According to PBE, scandium aluminum gallium nitride (Sc3Al2GaN6) in R3, #146 has a second-order elastic constant C33 of 193.3 GPa, a second-order elastic constant C44 of 63.20 GPa, a Poisson's ratio from the Hill-averaged bulk and shear moduli of 0.319, a polycrystalline longitudinal elastic wave velocity v_l of 7.981 km/s, a v_t (polycrystal) of 4.115 km/s and an elastic-constant Debye temperature T_D of 587.1 K. According to PBE, Cd5HgS6 in Cm has a hole effective mass (harmonic mean over directions) of 0.234 mₑ. According to PBE+D3(BJ), TaTiS2Se2 in P3m1 has a crystal density of 6.246 g/cm³, a mean nearest-neighbour distance of 2.489 Å, a cell parameter a of 3.367 Å, a c-axis length of 12.21 Å and a Ti-site bond length averaged over the 6 nearest neighbours of 2.494 Å. At the LDA level, ruthenium cobalt bromide (RuCoBr6) in P-31m, #162 (remark: doubtful: the smearing may have much effect on the result) shows a density of states within about 0.2 eV of the Fermi energy of 0.742 states/eV per atom, a spin polarisation of the electronic states near the Fermi level of -51.28 % and a maximum atom-resolved spin moment of 0.436 μ_B. At the PBE+U level, mercury nickel fluoride (Hg3NiF8) in Cmcm, #63 shows a cell parameter a of 7.225 Å, a b of 14.42 Å and a c-axis length of 7.257 Å. At the PBE level, ordered CsCuBr2.5I0.5 in Fmm2, #42 shows a crystal density of 4.393 g/cm³, a mean nearest-neighbour distance of 2.724 Å, a cell parameter a of 11.40 Å, a b of 11.44 Å and a c-axis length of 10.66 Å. In the lab, CdTe (F-43m) at ambient pressure shows a hole mass of 0.63 m_e. At the PBEsol level, zincblende CdTe in F-43m, #216 (at 2 GPa) shows a hole effective mass (harmonic mean over directions) of 0.150 mₑ. At the PBE level, Sr2MgWO6 in I4/m (-1.2% biaxial strain in the (001) plane) shows an average volume per atom of 13 Å3/atom. As measured, unstrained MnSnO3 (R-3) has a = 5.359, c = 14.505 Å (diffraction). At the PBEsol level, ilmenite-type MnSnO3 (+1.5% biaxial strain in the (0001) plane) shows a cell parameter a of 5.442 Å, a c-axis length of 14.15 Å, a crystal density of 6.083 g/cm³, a mean nearest-neighbour distance of 2.078 Å, a minimum first-shell coordination distance d_min of Mn of 2.103 Å and a longest Mn–neighbour distance in the first coordination sphere of 2.321 Å. At the r2SCAN level, InGaNAs in P3m1, #156 shows a density of states within about 0.2 eV of the Fermi energy of 0.221 states/eV per atom. According to PBE, magnesium zinc oxide (Mg5ZnO6) in C2/m, #12 (+1.5% biaxial strain in the (010) plane) has an average volume per atom of 10 Å3/atom. According to PBE, WMo in Ama2 (+2.4% uniaxial strain along [010]) has a density of states within about 0.2 eV of the Fermi energy of 0.442 states/eV per atom, an E(ε) − E(0) of 7.100 meV per atom and a uniaxial stress (tension positive) of 5.963 GPa.